Calculated properties

ordered Zr$_{0.5}$Ti$_{0.5}$Cl$_{4}$ in P2 / PET-OMAD-S+D3(BJ) (machine-learned potential) / V/N 24.3 Å³ per atom
HfZr2TiO8 in I-4, +3% uniaxial strain along [001] / revTPSS / average electron effective mass 2.96 m₀
FeNi2 in Cmmm / PBE / cell parameter a 3.535 Å / b 10.67 Å / c-axis lattice parameter 3.558 Å / density ρ 8.576 g cm⁻³ / mean distance to the closest neighbouring atom 2.500 Å / shortest Fe nearest-neighbour distance 2.497 Å [observed: FeNi2 (awaruite, Pm-3m): density = 8.1 g/cm³ (natural mineral, specific gravity, minor Co, S and SiO2)]
Ba$_{2}$InTaO$_{6}$ in P4/mmm / r2SCAN (remark: doubtful) / average electron effective mass 0.48 m₀
AlN in F-43m, on the lattice of GaN / HSE06 / calculated E$_{gap}$ 4.42 eV [observed: unstrained AlN (zinc blende, F-43m): band gap = 5.34 eV (indirect)]
Zr$_{2}$TiSnS$_{8}$ in C2/m, under biaxial strain of +2.4% in the (100) plane, other dimensions fixed / PET-MAD-S 1.6 (machine-learned potential) / elastic strain energy 8.196 meV/atom / half-trace of the in-plane stress tensor (compression negative) 2.284 GPa
HfS$_{3}$ in P2$_{1}$/m, ε_[001] = -2%, uniaxial / PBE+D3(BJ) / cell parameter a 5.055 Å / b 3.582 Å / c-axis lattice parameter 8.698 Å / density ρ 5.832 g cm⁻³ / mean distance to the closest neighbouring atom 2.330 Å / shortest Hf nearest-neighbour distance 2.574 Å [observed: HfS3 (monoclinic ZrSe3-type, P21/m): a = 5.114, b = 3.608, c = 8.974 Å (powder XRD, on the paper's own axes); unstrained HfS3 (P21/m): density = 5.7 g/cm³]
AlB2-type MoB$_{2}$, under biaxial strain of -3% in the (0001) plane / PBEsol / relative change in the (0001) interplanar spacing 2.939 %
La$_{2}$MoFeGe$_{2}$ in P$\bar{4}$m2, constrained to the La$_{2}$MoFeSi$_{2}$ lattice / PBE / mean distance to the closest neighbouring atom 2.740 Å / mean distance between the germanium site and the 4 closest atoms 2.576 Å
LaEuP$_{2}$O$_{8}$ in I$\bar{4}$m2, under biaxial strain of +2% in the (110) plane / PBEsol / cell parameter a 7.081 Å / c-axis lattice parameter 6.339 Å / density ρ 5.030 g cm⁻³ / mean distance to the closest neighbouring atom 1.696 Å / shortest O nearest-neighbour distance 1.552 Å / maximum first-shell O–neighbour separation r$_{max}$ 1.556 Å
ordered Mg$_{0.5}$Zn$_{0.5}$ in P$\bar{6}$m2, under biaxial strain of +0.75% in the (0001) plane / r2SCAN / DOS within ~0.2 eV of E$_{F}$ 0.284 states/eV per atom / mean Fermi velocity ⟨v$_{F}$⟩ 11.36 10⁵ m/s / elastic strain energy 0.661 meV/atom / half-trace of the in-plane stress tensor (compression negative) 0.739 GPa
MoSSe in P$\bar{3}$m1, +4.5% [0001] uniaxial strain, lateral dimensions fixed / PBE0 / calculated E$_{gap}$ 2.06 eV [observed: MoSSe (P3m1): band gap = 1.96 eV (film, 1 layer, 13 K, scanning tunnelling spectroscopy)]